Calculated properties

## body-centered tetragonal In
GAM results
remark: doubtful
average Fermi velocity: 14.93 10⁵ m/s

## Pd$_2$CaSrSi$_2$ (space group P4mm)
PET-OMat-S (machine-learned potential) results
ΔE$_f$: -0.65 eV/atom

## As$_4$Se$_3$Te$_3$ (space group Cm), same cell size and shape as Sb$_4$Se$_3$Te$_3$
r²SCAN+D3(BJ) results
calculated energy band gap: 0.20 eV
experiment: unstrained As2Se1.5Te1.5 (alloy, amorphous): optical gap 0.94 eV (optical absorption edge)

## Al$_2$NP (space group Pmc2$_1$)
r2SCAN meta-GGA results
maximum first-shell bond length around nitrogen: 1.980 angstrom

## Li3Sb (space group Fm-3m)
r2SCAN meta-GGA results
volume: 17.4 Å3/atom
experiment: volume 17.64 Å³/atom (diffraction)

## ZnAgGaSe2S (space group P1)
HSE06 hybrid DFT results
mass density: 5.133 g/cm³
mean nearest-neighbour distance: 2.378 angstrom
length of lattice vector a: 6.976 angstrom
lattice parameter b: 6.992 angstrom
lattice constant c: 7.079 angstrom
average of the 4 shortest interatomic distances from the Zn site: 2.429 angstrom

## PdKCsH$_2$ (space group I4mm)
MGGAC results
direction-averaged hole mass m$_h$ (harmonic mean): 1.536 m₀

## PbMgCs$_2$Cl$_6$ (space group Fm$\bar{3}$m)
r²SCAN50 results
calculated minimum direct band gap: 7.733 eV

## Ba6SeTe3S2 (space group C2)
DFT (PBEsol) results
remark: doubtful
m$_e$*: 0.41 m₀

## Ni$_3$Nb (space group Pm$\bar{3}$n)
DFT (PBEsol) results
density of states N(E) averaged over approximately E$_F$ ± 0.2 eV: 0.924 states/eV per atom

## GaPSSe3 (space group P1)
r2SCAN meta-GGA results
remark: without LO-TO splitting
highest-frequency Γ mode without LO–TO splitting: 508 1/cm

## Mo$_3$ZrCN (space group Imm2)
r2SCAN meta-GGA results
λ$_e$-ph: 0.671
mean free path l$_e$ of conduction electrons at room temperature: 3.173 nm

## B$_3$PAsSb (space group P3m1)
LAK results
volume: 14.9 Å3/atom

## NiCoV$_{10}$ (space group C2/m)
HSE06 hybrid DFT results
density of states N(E) averaged over approximately E$_F$ ± 0.4 eV: 0.779 states/eV per atom

## Zr$_2$Hf$_2$S$_3$Se$_5$ (space group P3m1)
rVV10 results
ΔE$_f$: -1.45 eV/atom

## ZnCuAgSiSe$_4$ (space group I$\bar{4}$), -1% (100) biaxial strain
r2SCAN meta-GGA results
frequency of the lowest Γ-point optical mode (negative values denote imaginary frequencies): 46.03 1/cm